Computed values

formula  symmetry  method  bulk modulus in the Reuss approximation at 300 K calculated with the PBEsol functional [GPa]  measured
Rh3Te4  C2/m  PBEsol, Reuss's bound at 300 K  97  -
Zr5Pb3P  P6_3/mcm  PBEsol, Reuss's bound at 300 K  106.4  -
YPdGe  Imm2  PBEsol, Reuss's bound at 300 K  109.2  -
DyCd2In  P4/mmm  PBEsol, Reuss's bound at 300 K  61.9  -
NdZn  Pm-3m  PBEsol, Reuss's bound at 300 K  56  -
LaNi5P3  Cmcm  PBEsol, Reuss's bound at 300 K  171  -
Ni4AlB4  Immm  PBEsol, Reuss's bound at 300 K  218.5  -
NiSi4P3  Pmm2  PBEsol, Reuss's bound at 300 K  104.4  -
ScNb5Ga2Si2  Amm2  PBEsol, Reuss's bound at 300 K  165.7  -
half-Heusler ZrIrAs  -  PBEsol, Reuss's bound at 300 K  167  -
Zr3Sn  Cmcm  PBEsol, Reuss's bound at 300 K  105.5  -
cristobalite-type boron phosphate  I-4  PBEsol, Reuss's bound at 300 K  51  bulk modulus = 56 GPa (powder, high-pressure X-ray diffraction)
Er3Tl  Pm-3m  PBEsol, Reuss's bound at 300 K  53  -
Nd2ThN3  I4/mmm  PBEsol, Reuss's bound at 300 K  159.5  -
Pd3Tl2Se2  R-3m  PBEsol, Reuss's bound at 300 K  58  -
YbAg4  Pnma  PBEsol, Reuss's bound at 300 K  72.5  -
Mg2Rh5GaB2  P4/mbm  PBEsol, Reuss's bound at 300 K  191.7  -
La5Cu4P4O4Cl2  I4/mmm  PBEsol, Reuss's bound at 300 K  82.4  -
LiGe  I41/a  PBEsol, Reuss's bound at 300 K  39.9  -
CaZrN2  R-3m  PBEsol, Reuss's bound at 300 K  167.7  -
NdGaSb2  C222_1  PBEsol, Reuss's bound at 300 K  63.4  -
Y5NiPb3  P6_3/mcm  PBEsol, Reuss's bound at 300 K  60.7  -
ErTl3  Pm-3m  PBEsol, Reuss's bound at 300 K  52.6  -
Y2Au2Cd  P4/mbm  PBEsol, Reuss's bound at 300 K  84.4  -